DFT results

β-TaNO (space group P2$_1$/c, no. 14) was studied in r²SCAN, where its calculated smallest direct gap equals 2.579 eV. As measured, it has a smallest direct gap of 2.67 eV (powder, optical).

Li2TiBr6 (space group P-31m) was studied in HSE06+D3(BJ), where its calculated smallest direct gap equals 2.584 eV and its hole mass (harmonic mean over directions) equals 0.851 m_e.

Within HSE06, ScAlGe$_2$O$_7$ (space group C2, no. 5) is found to have a calculated smallest direct gap of 5.941 eV and a hole mass (harmonic mean over directions) of 3.359 m_e.

Zr$_2$La$_2$O$_7$ (space group C2/m, no. 12) was studied in HSE06, where its calculated smallest direct gap equals 5.795 eV.

CdI2-type SiS$_2$ (space group P$\bar{3}$m1, no. 164) (+4.5% [0001]/[11$\bar{2}$0] shear strain) was studied in HSE06+D3, where its calculated smallest direct gap equals 2.867 eV, its hole mass (harmonic mean over directions) equals 0.482 m_e, its energy relative to the unstrained cell equals 0.687 meV/atom and its shear stress equals 0.277 GPa.

Within HSE06, LiAlSe2 (space group R3m) is found to have a calculated smallest direct gap of 1.730 eV. In the lab, LiAlSe2 (Pna21) shows a band gap of 3.6 eV (powder, optical band gap).

Within QSGW, InBN$_2$ (space group P3m1, no. 156) is found to have a calculated smallest direct gap of 2.258 eV.

InSc2Al4N7 (space group R3m) (-1% biaxial strain in the (0001) plane) was studied in GW (G0W0@HSE06), where its calculated smallest direct gap equals 2.989 eV.

C8H6Cl4 (space group P-1) (on the lattice of C8H6Br4) was studied in PBE0, where its calculated smallest direct gap equals 5.242 eV.

Within HSE06, ordered Zn$_{0.5}$Hg$_{0.5}$S$_{0.25}$Se$_{0.75}$ (space group P3m1, no. 156) (at the lattice parameters of Cd$_2$Hg$_2$SSe$_3$) is found to have a calculated smallest direct gap of 0.599 eV.

ordered Hg$_{0.5}$Zn$_{0.5}$Se (space group Pmc2$_1$, no. 26) was studied in r²SCAN, where its calculated smallest direct gap equals 0.398 eV.

SrRaSTe (space group R3m, no. 160) was studied in HSE06, where its calculated smallest direct gap equals 2.966 eV, its hole mass (harmonic mean over directions) equals 0.497 m_e, its shear modulus (Hill average) equals 21.42 GPa, its Young's modulus (Hill average) equals 53.83 GPa, its elastic constant C11 equals 61.17 GPa and its elastic constant C12 equals 21.94 GPa.

Within r²SCAN, Sn$_2$SrPbO$_6$ (space group P4/mmm, no. 123) (at 6 gigapascals) is found to have a calculated smallest direct gap of 3.596 eV.

C$_4$H$_{10}$N$_4$Se$_2$ (space group P$\bar{1}$, no. 2) (at 4 gigapascals) was studied in optB88-vdW, where its calculated smallest direct gap equals 2.753 eV.

monoclinic BiBaO$_3$ (space group C2/m, no. 12) (under uniaxial strain of +3% in the [001] direction) was studied in LAK, where its calculated smallest direct gap equals 1.580 eV.

Within HISS, Pb$_3$Rb$_2$Te$_5$ (space group C2/m, no. 12) is found to have a calculated smallest direct gap of 0.432 eV and a hole mass (harmonic mean over directions) of 0.733 m_e.